First-principles data

HSE06@PBE gives Cd3MgSe3Te (P3m1, no. 156) (+0.5% uniaxial deformation along [11-20]) a calculated bandgap of 1.43 eV.
DFT-r2SCAN gives GeSc4Te7 (P-3m1, no. 164) a CBM effective mass of 0.65 m_0.
DFT-PBE predicts that CeRu2Si2 (I4/mmm, no. 139) (remark: without LO-TO splitting) has a highest optical phonon frequency at Γ of 386 1/cm.
r2SCAN+rVV10 gives V2WMoS8 (Pmm2, no. 25) ((010) in-plane biaxial strain of +1.5%, no out-of-plane cell relaxation) (remark: doubtful) an electronic density of states near the Fermi level (within about 0.4 eV) of 0.430 states/eV per atom.
DFT-PBEsol predicts that Cu3Zn2Al5 (Cm, no. 8) has a ΔEf of -0.08 eV atom⁻¹.
DFT-PBE predicts that BaFe2SnO6 (P4/mmm, no. 123) (at a pressure of 1.5 GPa) has a net magnetization of 0.69 μ_B/atom.
Experiment gives CuCl (sphalerite, F-43m) a bulk modulus of 39.3 GPa. PBE+D3(BJ) predicts that NaCl-type cuprous chloride (remark: doubtful: the result may have an error that comes from the set-up or the analysis) has a bulk modulus B0 of 99 GPa.
rev-vdW-DF2 predicts that ZrTiPtSe6 (R3, no. 146) (at the lattice parameters of ZrSnPtSe6) (remark: doubtful: the gap is so narrow that the bands may be inverted) has a direction-averaged hole mass mh (harmonic mean) of 0.543 m_0.
DFT-PBEsol gives GaAl2N3 (P3m1, no. 156) a direction-averaged hole mass mh (harmonic mean) of 0.698 m_0.
EAM (force field) predicts that TiCuAl4 (Amm2, no. 38) (+1% isotropic strain within the (001) plane) has an average volume per atom of 16.3 Å3/atom.
DFT-PBE predicts that Hf2TiC3 (P-3m1, no. 164) (-0.75% isotropic strain within the (0001) plane) has an electronic density of states near the Fermi level (within about 0.2 eV) of 0.145 states/eV per atom, an energy difference ΔE with respect to the unstrained lattice of 2.336 meV atom⁻¹ and a mean biaxial stress (tension positive) of -4.051 GPa.
As measured, SnTe (Fm-3m) has a volume of 31.11 Å³/atom (diffraction). DFT (LDA) gives rock salt tin monotelluride (Fm-3m, no. 225) an average volume per atom of 30.8 Å3/atom.